First-principles data

According to PET-OMat-S (machine-learned potential), α-ZnP2 [P43212] has a V/N of 20.2 Å³/atom. When it is measured, the volume is 19.82 Å³/atom (diffraction). At the PBE level, GaAlNAs [Pmm2] shows a V/N of 16.5 Å³/atom. At the SevenNet-l3i5 (machine-learned potential) level, Zn3S2Se [P3m1] shows a V/N of 21.4 Å³/atom. According to SevenNet-0 (machine-learned potential), Al2CuCo [P4/mmm, tetragonal] (remark: doubtful: it relaxed to a cell whose proportions differ from the given one's by over 8%) has a V/N of 12.5 Å³/atom. At the PBE+D3(BJ) level, rhombohedral Sb (+1% biaxial strain in the (0001) plane) shows a V/N of 30.1 Å³/atom. When unstrained Sb (R-3m) is measured, the volume is 30.14 Å³/atom (diffraction). At the PET-OMAD-S (machine-learned potential) level, TaGe [F-43m, cubic] (at 4 GPa) shows a V/N of 23.1 Å³/atom. According to PET-OMAD-S (machine-learned potential), Nb2TaN3 [Cm, monoclinic] has a V/N of 10.7 Å³/atom. At the MACE-MPA-0 (machine-learned potential) level, Li2HSeCl [Imma, orthorhombic] shows a V/N of 21.3 Å³/atom.